sodium silver fluoride NaAg2F6 (P1, triclinic) by hybrid DFT (HSE06) => theoretical min. direct gap 2.10 eV, mass density 3.99 g cm⁻³
Li2HfN2 (P-3m1) by r2SCAN+rVV10 => E_f -1.40 eV atom⁻¹
As8P8Te4 (P-1, triclinic) by DFT (r2SCAN) => volume per atom 28.4 Å³ per atom
KGdTe4 (P4/nbm) by DFT (r2SCAN) => K_0 28 GPa
diboron trioxide (Pbcn, orthorhombic) by DFT (r2SCAN) => electronic dielectric permittivity ε_el (r2SCAN meta-GGA) 2.89
silver tetrachlorogallate (P-42c, tetragonal) by hybrid DFT (HSE06) => theoretical band gap 4.70 eV
rock-salt neptunium mononitride by DFT (r2SCAN) => volume per atom 15.3 Å³ per atom
copper(II) hydroxyfluoride (Pna21, orthorhombic) by PBE0 => volume per atom 8.8 Å³ per atom [expt.: Cu(OH)F (P21/c): volume = 9.87 Å³/atom (diffraction)]
disilver sulfide (Cmcm, orthorhombic) by an optimally tuned hybrid with spin-orbit coupling => theoretical band gap 1.78 eV [expt.: Ag2S (monoclinic phase I (distorted anti-PbCl2 type), P21/c): band gap = 0.9 eV (synchrotron IR transmission)]
potassium hexafluoromolybdate(III) (Fm-3m, cubic) by DFT (r2SCAN) => mass density 2.98 g cm⁻³, atomization energy per atom 4.21 eV atom⁻¹ [expt.: density = 3.23 g/cm³ ((NH4)3FeF6 type)]
intermetallic Ti3Mn2 (I4/mmm, tetragonal) by DFT (r2SCAN) => mass density 5.90 g cm⁻³, energy above the convex hull of competing phases 23 meV/atom, atomization energy per atom 4.18 eV atom⁻¹, electronic DOS g(E_F) 0.79 per eV per atom
CaSnSiO5 (P-1, triclinic) by DFT (r2SCAN) => net magnetization 0.00 μ_B/atom
barium vanadium fluoride BaV2F6 (P63/mcm, hexagonal) by DFT (r2SCAN) => E_f -3.41 eV atom⁻¹
Rb3YP2 (Ibam) by DFT (r2SCAN) => volume per atom 37.8 Å³ per atom
Li9Si2B2 (P-3m1) by DFT-PBE => theoretical band gap 0.00 eV
potassium manganese tin telluride K2Mn4SnTe3 (Amm2, orthorhombic) by DFT (r2SCAN) => largest atomic magnetic moment 4.19 μB, magnetisation μ_0M 0.00 T, FM stabilisation energy against the most favourable competing order -316 meV per magnetic atom